Task: estimate the RPBE result for a 2D sheet of HfVS4.
Answer: net spin moment 0.17 μB/atom

Q: What does GGA-PBEsol give for NbSSe (#187) (P-6m2-ordered, unlike-pair fraction 5%) (remark: doubtful: it includes the strain energy of another functional's geometry)?
A: The energy relative to the P-6m2 ordering with 30% unlike pairs is -2.712 meV per atom.

As measured, VBO3 (R-3c) has a volume of 8.64 Å³/atom (diffraction).
Q: What does GGA-PBEsol give for calcite-type VBO3?
A: The V/N is 8.8 Å3/atom.

Experimentally, Mg0.4Zn0.6O (alloy, wurtzite, P63mc) has an optical gap of 4.35 eV (film, 298 K, approximate, excitonic absorption edge, barrier layers, optical transmittance).
Q: What does r2SCAN meta-GGA give for ordered Mg0.4Zn0.6O (#44)?
A: The calculated min. direct gap is 1.939 eV.

Task: estimate the MACE-MPA-0 (machine-learned potential) result for ordered MgS0.5Se0.5 (#123) (uniaxial strain ∥ [110]: +1.5%, transverse dimensions constant).
Answer: lowest zone-centre optic mode frequency (negative when imaginary) 80.07 cm-1

Q: What does HSE06@PBE give for a 2D sheet of Hg3AsSe4I (ε_biax = +1% in plane)?
A: The calculated band gap is 2.70 eV.

Q: What does GGA-PBE give for Ba2Mn2Sb3Bi (#107) (under biaxial strain of +3% in the (001) plane, other dimensions fixed)?
A: The largest atomic spin magnetic moment is 3.897 Bohr magnetons, the ΔE vs. the undeformed cell is 14.84 meV per atom and the mean in-plane stress σ∥ (positive = tensile) is 2.416 GPa.

Experiment gives Sb (R-3m) a bulk modulus of 38.3 GPa (298 K, isothermal).
Q: What does r2SCAN meta-GGA give for Sb (#221)?
A: The bulk modulus B is 64 GPa.

As measured, unstrained ZnO (wurtzite, P63mc) has a band gap of 3.2 eV.
Q: What does HSE06@PBE give for ZnO (-0.5% [0001] uniaxial strain)?
A: The calculated band gap is 2.46 eV.

Q: What does TPSS give for a 2D sheet of As2Se3?
A: The CBM depth below vacuum is 4.32 eV.

In the lab, CdS (hexagonal, P63mc) shows a band gap of 2.42 eV.
Task: estimate the GGA-PBEsol result for rock-salt CdS (remark: doubtful: the gap is so narrow that the bands may be crossed or inverted).
Answer: calculated band gap 0.12 eV

Task: estimate the GGA-PBE result for NaLuSe2 (R-3m).
Answer: calculated min. direct gap 2.869 eV

Task: estimate the DFT-LDA result for Zr3Si5C8 (#81) (under biaxial strain of +1.5% in the (100) plane).
Answer: ΔE vs. the undeformed cell 3.598 meV per atom and mean in-plane stress σ∥ (positive = tensile) 3.277 GPa

Task: estimate the GGA-PBEsol result for ordered Mg0.5Zn0.5S0.25Se0.75 (#156) (under biaxial strain of +0.5% in the (0001) plane).
Answer: V/N 23.5 Å3/atom

Q: What does LAK give for YAlN2 (#123)?
A: The electron effective mass m* is 0.13 m0.

In experiments on unstrained SnS2 (P-3m1), the electronic permittivity is 7.6 (in the basal plane).
Task: estimate the PBE+D3(BJ) result for 2H-SnS2 (under biaxial strain of -2.4% in the (0001) plane, other dimensions fixed).
Answer: lowest zone-centre optic mode frequency (negative when imaginary) 210.9 cm-1 and ⟨ε∞⟩ 8.182

Task: estimate the GGA-PBEsol result for W2MoO9 (Cmmm) (+2.25% shear strain between [001] and [100]).
Answer: mean NN distance 1.898 angstrom, distance from oxygen to the closest atom in its first coordination shell 1.895 angstrom and longest O bond length in the first coordination shell 1.904 angstrom

Experiment gives MoN (B1 (rock-salt), Fm-3m) a = 4.21 Å (polycrystalline sputtered film, stoichiometric, X-ray diffraction). Experiment gives MoN (phase not stated) a density of 9180 kg/m³.
Task: estimate the GGA-PBEsol result for NaCl-type MoN.
Answer: volumetric mass density 9.224 g/cc, mean NN distance 2.147 angstrom, cell length a 4.294 angstrom and Mo-site bond length averaged over the 6 nearest neighbours 2.147 angstrom

Q: What does DFT-LDA give for RbGaH4 (#119) (+4.5% [001]/[110] shear strain)?
A: The reciprocal of the direction-averaged inverse hole effective mass is 0.868 m0, the ΔE vs. the undeformed cell is 0.175 meV per atom and the τ_shear is 0.100 GPa.

Q: What does GGA-PBE give for ordered BaZr0.5Ti0.5O3 (#25) (under biaxial strain of -0.5% in the (010) plane) (remark: doubtful)?
A: The reciprocal of the direction-averaged inverse hole effective mass is 1.341 m0.

Task: estimate the GGA-PBEsol result for WVSi4 (#141).
Answer: calculated band gap 0.00 eV

Q: What does PBEsol+D3(BJ) give for Al4N3P (P-6m2) (remark: doubtful: it relaxed to a cell whose proportions differ from the given one's by over 8%)?
A: The calculated min. direct gap is 1.259 eV.

Task: estimate the PET-OMat-S (machine-learned potential) result for ordered InAs0.5Sb0.5 (#156) (+3% [0001] uniaxial strain).
Answer: V/N 33.7 Å3/atom

Task: estimate the GGA-PBEsol result for TiMoPt3Co3 (#115) (lattice parameters set to TiMoRu3Co3 values).
Answer: net spin moment 0.12 μB/atom

Task: estimate the GGA-PBE result for PrMnSn4 (P2/m).
Answer: formation energy -0.27 eV per atom

Q: What does GGA-PBE give for ordered Hf0.5Ti0.5N (#160) (remark: doubtful: it includes the strain energy of another functional's geometry)?
A: The formation energy is -1.37 eV per atom.

Q: What does GGA-PBE give for CrIrSi (Pnma)?
A: The cell length a is 6.113 angstrom, the b lattice parameter is 3.869 angstrom and the lattice constant c is 7.110 angstrom.

Q: What does PET-MAD-S 1.6 (machine-learned potential) give for LaCuOSe (#129) (under biaxial strain of +2% in the (001) plane)?
A: The ΔE vs. the undeformed cell is 5.301 meV per atom and the mean in-plane stress σ∥ (positive = tensile) is 2.248 GPa.

Task: estimate the GGA-PBE result for Co3RuGeSi3 (#146).
Answer: V/N 11.9 Å3/atom

Q: What does PBE+U give for tetragonal PbTiO3 (P4mm) (-0.8% biaxial strain in the (110) plane) (remark: doubtful)?
A: The electron effective mass m* is 1.04 m0.

Q: What does PET-OMat-S (machine-learned potential) give for Hf3Ti2Ge3 (#193) (remark: without LO-TO splitting)?
A: The maximum zone-center phonon frequency (no LO-TO splitting) is 319 cm-1.

Task: estimate the GGA-PBE result for GeSi2N4 (P21/m) (-0.8% biaxial strain in the (001) plane).
Answer: longest Ge bond length in the first coordination shell 1.868 angstrom and out-of-plane strain normal to (001) 0.595 %